DFT results

formula	symmetry	case	functional	remark	result	expt.
palladium vanadium fluoride (PdV2F12)	P21	-	r2SCAN+U+rVV10	-	energy barrier for interlayer sliding 0.94 meV Å⁻²	-
IrRhBi2Ra4O10(001) surface	C2	-	DFT (r2SCAN)	from the mean of two faces 0.9 eV apart	IE (semilocal DFT) 2.15 eV; semilocal EA 1.89 eV	-
lutetium zirconium carbide (Lu2Zr11C12)	P-3	-	DFT (r2SCAN)	the magnetic order is undecided	total magnetic moment per atom 0.01 Bohr magnetons per atom	-
chalcopyrite silver aluminium telluride	-	-	hybrid DFT (HSE06)	-	hole Fermi surface complexity factor (HSE06) 0.9; HSE06 hole effective mass along the lightest direction 0.36 m0; HSE06-calculated hole mass mh along the highest-mass direction 0.64 m0; min[E_VB1(k) − E_VB2(k)] for the top two valence bands near the VBM (HSE06) 0.10 eV; assured valence-band Fermi surface complexity factor Nv*K* from HSE06 0.9; assured hole density-of-states effective mass (HSE06) 0.47 m0	-
terbium iridium boride (TbIr3B2)	P6/mmm	(30-31) slab	DFT (r2SCAN)	-	surface energy γ 2.14 J/m2	-
magnesium tantalum nitride (MgTa2N3)	P63/mcm	-	hybrid DFT (HSE06)	-	theoretical minimum direct band gap 0.16 eV; theoretical electronic band gap Eg with SOC included 0.00 eV	-
tantalum cobalt aluminum antimonide (Ta2Co2AlSb)	I-42d	(111) slab, non-spin-polarized	r2SCAN+rVV10	may be polar	surface energy γ 2.77 J/m2	-
delafossite-type CuNdO2	-	-	optB86b-vdW	-	average volume per atom 17.2 A^3/atom	volume = 16.99 Å³/atom (diffraction)
perovskite lanthanum rhodate	-	-	G0W0@r2SCAN	-	theoretical difference between the direct and fundamental G0W0 band gaps without excitonic effects 0.00 eV	-
Ba2AgO5P	Pbcm	-	the study of doping limits (r2SCAN, against HSE06's band edges)	-	p-type pinning energy relative to the VBM 0.76 eV; n-type dopability limit below the conduction-band minimum (CBM) 2.14 eV	-
thallium titanium oxide (Tl4TiO4)	C2	-	r2SCAN+rVV10	-	total magnetic moment per atom 0.00 Bohr magnetons per atom	-
Y2PdGe6	C2/m	interstitial H	DFT (r2SCAN)	-	change in total cell magnetisation on addition of one hydrogen atom 0.00 μB	-
HfScPb10CsO24	Cm	-	r2SCAN+rVV10	-	average volume per atom 16.6 A^3/atom	-
copper ruthenium oxide (CuRu3O12)	R3c	-	r2SCAN, with the LDA for the positron	-	bulk positron lifetime 286 ps	-
TaLiTeO6	R3	-	DFT (r2SCAN)	-	energy gain on self-trapping of an excess electron 0.30 eV; self-trapped electron level depth 1.33 eV; electron self-trapping energy at a metal or metalloid site 0.30 eV	-
titanium tantalum aluminum carbide (Ti2Ta2AlC3)	P63mc	(10-10) slab	DFT (r2SCAN)	-	surface energy γ 2.13 J/m2	-
terbium yttrium antimonide (TbYSb2)	P-3m1	(10-10) slab	r2SCAN+rVV10	-	work function 4.67 eV	-
WTeSe	Pnma	-	r2SCAN+rVV10	-	average volume per atom 23.6 A^3/atom	-
anti-K2NiF4-type Sr4P2O	-	-	DFT (r2SCAN)	-	B0 54 GPa	-
scandium zirconium oxide (Sc2ZrO5)	Cmcm	-	HSE06, of the electrons alone, at long wavelengths	-	Δn 0.049; optical refractive index 1.922	-
CdAl2O4	Pnma	-	DFT (r2SCAN)	-	optical dielectric constant 3.72; frequency of the softest optical mode at the Brillouin-zone center 78 1/cm; highest Γ-point phonon frequency including LO–TO splitting 783 1/cm	-
Sc-Zr-Fe-Al compound ScZr3Fe2Al6	R3m	(11-20) slab	DFT (r2SCAN)	-	work function 4.22 eV	-
ScInSe3	R3c	-	DFT (r2SCAN)	-	density 5.25 g cm⁻³; signed distance to the hull of all other phases (positive above) 60 meV per atom; cohesive energy 4.07 eV/atom	-
La2NiGa2	Cmcm	(150) surface, no spin	DFT (r2SCAN)	-	work function 3.13 eV	-
lanthanum dysprosium aluminum oxide (LaDyAl2O6)	Pmn21	-	DFT (r2SCAN)	-	average volume per atom 10.6 A^3/atom	-
scandium tungsten boride (Sc2W5B7)	Cmcm	(010) slab	DFT (r2SCAN)	-	surface energy γ 3.03 J/m2	-
W-Mn-Co compound WMnCo2	Fm-3m	-	DFT (r2SCAN)	-	average volume per atom 12.7 A^3/atom	-
hcp Zn	P63/mmc	-	r2SCAN+rVV10	-	B0 88 GPa	bulk modulus = 72 GPa (293 K)
lithium silver iodide (Li2AgI3)	C2/m	-	hybrid DFT (HSE06)	-	theoretical bandgap energy 3.58 eV	-
Zr-In-Sn compound Zr5In12Sn3	I4/m	(121) slab	DFT (LDA)	-	surface energy γ 1.18 J/m2	-
mercury cadmium telluride (HgCdTe2)	I-42d	-	r2SCAN+rVV10	-	B0 43 GPa	-
Ir-Ti-Al compound Ir2TiAl	I4/mmm	-	r2SCAN, from the Fermi surface	-	average unscreened plasma frequency 3.77 eV	-